Calculated properties

compound & space group & case & measured & theory & remark & result \\
\hline
PdPt$_{2}$PTe & No. 11 & - & - & HSE06 & doubtful: it includes the strain energy of another functional's geometry & formation energy from the elements -0.42 eV per atom \\
Cs$_{2}$NaFeBr$_{6}$ & No. 225 & - & - & HSE06 & not the ground state & calculated VBM–CBM gap 2.21 eV \\
ZrOs$_{2}$Sn & No. 225 & - & - & LDA & - & formation energy from the elements -0.19 eV per atom \\
tetragonal LuYAl₆ & P4/mmm, tetragonal & - & - & LDA & doubtful: it includes the strain energy of another functional's geometry & formation energy from the elements -0.46 eV per atom \\
Ta$_{6}$Mo & No. 139 & -1.5% biaxial strain in the (110) plane & - & r2SCAN & - & electronic density of states near the Fermi level (within about 0.2 eV) 1.117 states/eV per atom; strain-induced change in total energy 7.103 meV per atom; half-trace of the in-plane stress tensor (compression negative) -4.388 GPa \\
H8N2ClF & F-43m & at 2.5 GPa & - & r2SCAN & doubtful: two programs disagree under PBEsol & hole effective mass (harmonic mean over directions) 1.666 m0 \\
ZrTe$_{2}$ & No. 166 & - & - & LDA & - & bulk modulus B$_{0}$ 33 GPa \\
C$_{18}$H$_{8}$B$_{2}$N$_{4}$O$_{4}$ & No. 2 & - & - & CHGNet 0.3.0+D3(BJ) (machine-learned potential) & without LO-TO splitting & highest phonon wavenumber at q = 0 (without LO–TO splitting) 3337 cm^-1 \\
MgGa$_{2}$Se$_{2}$S$_{2}$ & No. 5 & on the lattice of MgAl2Se2S2 & - & DD-r²SCANH & - & calculated minimum direct energy gap 3.109 eV \\
Rb$_{2}$KCrI$_{6}$ & No. 164 & - & - & PBEsol & - & V/N 46.3 Å³/atom \\
ordered La$_{3}$Ga$_{0.75}$Al$_{0.25}$ & No. 123 & - & - & LDA & doubtful: it includes the strain energy of another functional's geometry & formation energy from the elements -0.24 eV per atom \\
BaOsGeO6 & P-31c & - & - & r2SCAN & - & formation energy from the elements -1.86 eV per atom \\
WMn$_{2}$GaB$_{4}$ & No. 47 & - & - & BEEF-vdW & - & formation energy from the elements -0.27 eV per atom \\
Mg$_{2}$Co$_{2}$Si & No. 127 & - & - & LDA & doubtful: it includes the strain energy of another functional's geometry & formation energy from the elements -0.30 eV per atom \\
Ca$_{2}$TaO$_{3}$ & No. 71 & at 12 GPa & - & mBEEF & - & V/N 11.6 Å³/atom \\
VSe & No. 194 & +1.2% biaxial strain in the (10-10) plane & - & MACE-MPA-0 (machine-learned potential) & not the ground state & strain-induced change in total energy 0.721 meV per atom; half-trace of the in-plane stress tensor (compression negative) 0.550 GPa \\
Hf3Pt & Cmcm & - & - & PBEsol & - & electronic density of states near the Fermi level (within about 0.2 eV) 1.126 states/eV per atom; Voigt–Reuss–Hill shear modulus 32.16 GPa; Hill Young's modulus E$_{H}$ 89.23 GPa; Poisson's ratio (Hill) 0.387; v$_{L}$ (polycrystal) 3.399 km/s; transverse acoustic velocity v$_{T}$ in polycrystalline form 1.458 km/s \\
Ir$_{2}$AlInO$_{8}$ & No. 2 & - & - & r2SCAN & - & unit-cell edge length a 4.599 angstrom; cell length b 5.477 angstrom; cell parameter along the c axis 5.524 angstrom; density ρ 8.354 g/cm3; mean nearest-neighbour distance 1.922 angstrom \\
CsZnP & No. 187 & - & - & mTASK & doubtful & hole effective mass (harmonic mean over directions) 0.260 m0 \\
ilmenite NiTiO$_{3}$ & - & at 12 GPa & NiTiO3 (R-3) at ambient pressure: saturation moment per atom 0.446 μB (in a saturating field, 1.5 K, pulsed-field magnetisation) & r2SCAN & - & total magnetic moment per atom 0.40 μB/atom \\
WMoSSe$_{3}$ & No. 11 & at 0.5 GPa & - & vdW-DF2 & - & electron effective mass 0.78 m0 \\
Co$_{3}$PtCu & No. 160 & - & - & EAM (force field) & - & bulk modulus B$_{0}$ 160 GPa \\
NbRuIr2 & P4/mmm & - & - & MACE-MPA-0 (machine-learned potential) & - & formation energy from the elements -0.48 eV per atom \\
Sr2NiO3Br & P4/nmm & - & - & PET-OMat-S (machine-learned potential) & - & C$_{11}$ 105.4 GPa; C$_{12}$ 29.13 GPa; C$_{13}$ -0.65 GPa; C$_{33}$ -3.11 GPa; C$_{44}$ -24.95 GPa \\
Hf$_{5}$Co & No. 65 & - & - & MACE-MPA-0 (machine-learned potential) & without LO-TO splitting & highest phonon wavenumber at q = 0 (without LO–TO splitting) 139 cm^-1 \\
Ti$_{2}$Au$_{2}$AlTl & No. 115 & - & - & PET-OMat-S (machine-learned potential) & - & bulk modulus B$_{0}$ 103 GPa \\
half-Heusler TiPtGe & F-43m & +1.2% biaxial strain in the (110) plane & - & MS2 & - & hole effective mass (harmonic mean over directions) 0.644 m0; strain-induced change in total energy 4.058 meV per atom; half-trace of the in-plane stress tensor (compression negative) 2.959 GPa \\
La$_{4}$PtO$_{8}$ & No. 65 & - & - & PBEsol & - & formation energy from the elements -2.76 eV per atom \\
ZnHgV$_{2}$O$_{7}$ & No. 5 & C2 order with 33% unlike pairs & - & LDA+U & doubtful: it includes the strain energy of another functional's geometry & total energy with respect to the C2 configuration with 100% unlike-atom pairs 29.88 meV per atom \\
NiAgCu$_{6}$ & No. 25 & +1% biaxial strain in the (010) plane & - & EAM (force field) & - & V/N 12.8 Å³/atom \\
HNiTe$_{2}$ & No. 31 & - & - & LAK & doubtful & optical constant k at λ = 589 nm 2.299 \\
HgCd$_{3}$Zn$_{4}$Te$_{8}$ & No. 160 & - & - & r2SCAN & - & hole effective mass (harmonic mean over directions) 0.191 m0 \\